Calculated properties

When C₂MgMnO₆ in #148 (-1.5% biaxial strain parallel to (10-10)) is calculated with DFT-r2SCAN, the volume is 10 Å³ per atom.
We ran r²SCAN+rVV10 on trigonal Se (uniaxially strained by +1.5% along [1-100]) (remark: doubtful: it relaxed to a cell whose proportions differ from the given one's by over 8%) and found that its volume is 27 Å³ per atom. Experiment gives unstrained Se (P3121) a volume of 26.10 Å³/atom (diffraction).
We ran optB86b-vdW on Mg₂PSb₃Si₂ in #5 and found that its volume is 28 Å³ per atom.
We ran vdW-DF2 on kesterite Cu₂Se₄SnZn in #82 and found that its volume is 26 Å³ per atom. Measurements on Cu2Se4SnZn (I-42m) find a volume of 22.93 Å³/atom (diffraction).
When Hg₃Se₂Te in #21 is calculated with PET-OMAD-S+D3(BJ) (machine-learned potential), the volume is 30 Å³ per atom.
We ran DFT-HSE06 on BiTaO4 in Cm and found that its volume is 15 Å³ per atom. Experiment gives BiTaO4 (Pnna) a volume of 13.72 Å³/atom (diffraction).
When CuSbSn₂ in #166 is calculated with DFT-PBEsol, the volume is 23 Å³ per atom.
We ran HSE12s on AuBa₄Mg₂PdSn₄ in #44 and found that its volume is 34 Å³ per atom.